First-principles data

According to HISS, a P atom occupying an O lattice site (P$_{O}$) in WBaO$_4$ (space group C2/c, No. 15) (1 out of 16) (remark: doubtful: the cell isn't fully relaxed) has a calculated largest gap near E$_F$ of 1.922 eV, a calculated ε(lowest unoccupied) − ε(highest occupied) of 1.922 eV, a net spin magnetisation per cell of 1 μ_B and a largest on-site spin moment of 0.429 μ_B.
At the DFT-HSE06 level, Ga substituting for Sn in Mg2Sn2PAs3 (space group C2) (1 in 8) shows a calculated largest gap near E$_F$ of 1.450 eV and a calculated ε(lowest unoccupied) − ε(highest occupied) of 0.000 eV.
At the SCAN+rVV10 level, Sn$_3$TiS$_6$Se$_2$ (space group C2, No. 5) shows a calculated largest gap near E$_F$ of 0.455 eV and a calculated ε(lowest unoccupied) − ε(highest occupied) of 0.455 eV.
At the BEEF-vdW level, a Sn atom occupying a Ta lattice site (Sn$_{Ta}$) in perovskite TaKO$_3$ (1 out of 8) shows a calculated largest gap near E$_F$ of 2.296 eV and a calculated ε(lowest unoccupied) − ε(highest occupied) of 0.000 eV. Experiment gives undoped TaKO3 (perovskite, Pm-3m) a band gap of 3.5 eV (approximate).
According to DFT-HSE06, the neutral O vacancy (V$_{O}$) (site 4 of 4) in TeSO$_4$ (space group Cc, No. 9) (24-atom supercell) has a calculated largest gap near E$_F$ of 3.179 eV and a calculated ε(lowest unoccupied) − ε(highest occupied) of 3.179 eV.
According to MS-B86bl, a Sr atom occupying a Mg lattice site (Sr$_{Mg}$) (4-fold site) in Nb$_6$Mg$_3$O$_{11}$ (space group P$\bar{3}$m1, No. 164) (1 out of 6) has a calculated largest gap near E$_F$ of 0.334 eV and a calculated ε(lowest unoccupied) − ε(highest occupied) of 0.334 eV.
According to DFT (LDA), a K atom occupying a La lattice site (K$_{La}$) in monoclinic TaLaO$_4$ (space group P2$_1$/c, No. 14) (1 out of 4) (remark: doubtful: the run may have ended in a false, metastable or unconverged electronic or spin state) has a calculated largest gap near E$_F$ of 3.261 eV and a calculated ε(lowest unoccupied) − ε(highest occupied) of 0.000 eV.
At the DFT-r2SCAN level, a neutral Mn antisite on the Zn site (Mn$_{Zn}$) in MnZnSiO$_5$ (space group P$\bar{1}$, No. 2) (32-atom supercell) (remark: not the ground state) shows a calculated largest gap near E$_F$ of 0.947 eV and a calculated ε(lowest unoccupied) − ε(highest occupied) of 0.947 eV.
According to SOGGA11, powellite (MoCaO$_4$) has a calculated largest gap near E$_F$ of 3.816 eV and a calculated ε(lowest unoccupied) − ε(highest occupied) of 3.816 eV. In the lab, MoCaO4 (I41/a) shows a band gap of 3.87 eV (powder, optical band gap).
At the GW (G0W0@HSE06) level, Rb substituting for K in KIO3 (space group R3c) (1 in 6) shows a calculated largest gap near E$_F$ of 5.363 eV and a calculated ε(lowest unoccupied) − ε(highest occupied) of 5.363 eV. When undoped KIO3 (P1) is measured, the optical gap is 4.02 eV (single crystal, 298 K, optical absorption edge).
According to DFT-HSE06, an In atom occupying a Ti lattice site (In$_{Ti}$) in TiZrMg$_2$O$_6$ (space group P4mm, No. 99) (1 out of 4) has a calculated largest gap near E$_F$ of 3.629 eV, a calculated ε(lowest unoccupied) − ε(highest occupied) of 1.391 eV, a net spin magnetisation per cell of 1 μ_B and a largest on-site spin moment of 0.746 μ_B.
According to DFT-HSE06, Al$_5$PAsSb$_3$ (space group R3m, No. 160) has a calculated largest gap near E$_F$ of 1.046 eV and a calculated ε(lowest unoccupied) − ε(highest occupied) of 1.046 eV.
According to N12-SX, TiAg$_4$Se$_4$ (space group I$\bar{4}$2m, No. 121) has a calculated largest gap near E$_F$ of 1.897 eV and a calculated ε(lowest unoccupied) − ε(highest occupied) of 1.897 eV.
At the DFT-HSE06 level, a Lu atom occupying a Ca lattice site (Lu$_{Ca}$) in matlockite-type CaHCl (1 out of 8) shows a calculated largest gap near E$_F$ of 4.139 eV, a calculated ε(lowest unoccupied) − ε(highest occupied) of 0.697 eV, a net spin magnetisation per cell of 1 μ_B and a largest on-site spin moment of 0.163 μ_B.
At the DD-RSH-CAM level, a Fe atom occupying a Mn lattice site (Fe$_{Mn}$) in MnMg$_3$O$_4$ (space group Cmmm, No. 65) (1 out of 8) shows a calculated largest gap near E$_F$ of 5.326 eV, a calculated ε(lowest unoccupied) − ε(highest occupied) of 5.326 eV, a net spin magnetisation per cell of 1 μ_B and a largest on-site spin moment of 4.510 μ_B.
According to DFT-PBEsol, a Rh atom occupying a Ni lattice site (Rh$_{Ni}$) in Ta$_2$NiO$_6$ (space group P4$_2$/mnm, No. 136) (1 out of 4) has a calculated largest gap near E$_F$ of 0.574 eV.
At the DFT-r2SCAN level, an As atom occupying a S lattice site (As$_{S}$) (site 3 of 3) in Pb$_2$SSe (space group Cm, No. 8) (As doping level: 16.7%) (remark: doubtful: the k-mesh, or the interpolation on it, may be too coarse) shows a calculated largest gap near E$_F$ of 0.464 eV. In the lab, undoped PbS0.5Se0.5 (alloy, Fm-3m) shows a band gap of 0.33 eV (300 K).
According to revTPSS, the neutral Cd vacancy (V$_{Cd}$) in CdO (space group Pm$\bar{3}$n, No. 223) (24-atom supercell) has a calculated largest gap near E$_F$ of 0.501 eV and a calculated ε(lowest unoccupied) − ε(highest occupied) of 0.000 eV. Experimentally, CdO (Fm-3m) has an optical gap of 2.3 eV (undoped).
At the DFT-HSE06 level, La2HfO5 (space group Cmcm) shows a calculated largest gap near E$_F$ of 5.046 eV and a calculated ε(lowest unoccupied) − ε(highest occupied) of 5.046 eV.
According to DFT-HSE06, Na substituting for Pb (next to 2 S, 1 Se and 3 Te) in Pb5SSe2Te2 (space group Cm) (1 in 15) (remark: doubtful: the cells may differ in a second way, such as a distortion that only some of them made, so their differences needn't come from the stated change) has a calculated largest gap near E$_F$ of 1.069 eV.
At the DFT-r2SCAN level, a Cd atom occupying a Ge lattice site (Cd$_{Ge}$) in orthorhombic GeSe (1 out of 16) shows a calculated largest gap near E$_F$ of 0.949 eV and a calculated ε(lowest unoccupied) − ε(highest occupied) of 0.949 eV. As measured, undoped GeSe (Pnma) has a band gap of 1.0 eV (single crystal, optical absorption).
At the DFT-HSE06 level, a neutral K self-interstitial (K$_{i}$) in KFrCl$_2$ (space group R$\bar{3}$m, No. 166) (28-atom supercell) shows a calculated largest gap near E$_F$ of 5.455 eV and a calculated ε(lowest unoccupied) − ε(highest occupied) of 0.000 eV.
According to MS1, a Se atom occupying a S lattice site (Se$_{S}$) (site 4 of 4) in TaS$_4$ (space group C2/c, No. 15) (1 out of 32) has a calculated largest gap near E$_F$ of 0.870 eV and a calculated ε(lowest unoccupied) − ε(highest occupied) of 0.870 eV.
According to HISS, a F atom occupying an O lattice site (F$_{O}$) (site 1 of 2) in PbBi$_2$CdO$_6$ (space group R3, No. 146) (1 out of 24) (remark: doubtful: the cells may differ in a second way, such as a distortion that only some of them made, so their differences needn't come from the stated change) has a calculated largest gap near E$_F$ of 1.509 eV and a calculated ε(lowest unoccupied) − ε(highest occupied) of 1.509 eV.
At the DFT-HSE06 level, a Sn atom occupying a Mn lattice site (Sn$_{Mn}$) in NiMnCa$_3$O$_6$ (space group R$\bar{3}$c, No. 167) (1 out of 4) (remark: not the ground state) shows a calculated largest gap near E$_F$ of 4.243 eV, a calculated ε(lowest unoccupied) − ε(highest occupied) of 4.243 eV, a net spin magnetisation per cell of 17 μ_B and a largest on-site spin moment of 2.711 μ_B.
According to DFT-HSE06, Al$_3$Ga$_3$PAs$_5$ (space group Pm, No. 6) has a calculated largest gap near E$_F$ of 2.037 eV and a calculated ε(lowest unoccupied) − ε(highest occupied) of 2.037 eV.
According to rev-vdW-DF2, the neutral Br vacancy (V$_{Br}$) (site 2 of 2) in MnBr$_2$ (space group P6$_3$mc, No. 186) (24-atom supercell) has a calculated largest gap near E$_F$ of 0.768 eV and a calculated ε(lowest unoccupied) − ε(highest occupied) of 0.035 eV. In the lab, MnBr2 (P-3m1) shows a band gap of 5.1 eV (film, 2 layers, 1.7 K, scanning tunnelling spectroscopy).
According to PBEsol+D3, the neutral Sr vacancy (V$_{Sr}$) (3-fold site) in Zn$_2$Sr$_2$Sb$_2$O (space group P6$_3$/mmc, No. 194) (42-atom supercell) (remark: doubtful) has a calculated largest gap near E$_F$ of 0.700 eV.
At the DFT-HSE06 level, Au substituting for Mn in Mg2MnO3 (space group Immm) (1 in 6) shows a calculated largest gap near E$_F$ of 1.687 eV, a calculated ε(lowest unoccupied) − ε(highest occupied) of 1.687 eV, a net spin magnetisation per cell of 4 μ_B and a largest on-site spin moment of 4.382 μ_B.
According to DFT-HSE06, a Zn atom occupying an Ag lattice site (Zn$_{Ag}$) in chalcopyrite AlAgSe$_2$ (1 out of 10) has a calculated largest gap near E$_F$ of 2.082 eV and a calculated ε(lowest unoccupied) − ε(highest occupied) of 0.000 eV. When undoped AlAgSe2 (I-42d) is measured, the band gap is 2.55 eV.
According to DFT-HSE06, the neutral Zn vacancy (V$_{Zn}$) in ZnCdMg$_2$O$_4$ (space group P$\bar{4}$m2, No. 115) (32-atom supercell) has a calculated largest gap near E$_F$ of 1.449 eV, a calculated ε(lowest unoccupied) − ε(highest occupied) of 1.449 eV, a net spin magnetisation per cell of 2 μ_B and a largest on-site spin moment of 0.468 μ_B.
At the sX-LDA level, a neutral Mg antisite on the Cd site (Mg$_{Cd}$) in CdMgTe$_2$ (space group Pmn2$_1$, No. 31) (32-atom supercell) shows a calculated largest gap near E$_F$ of 1.964 eV and a calculated ε(lowest unoccupied) − ε(highest occupied) of 1.964 eV.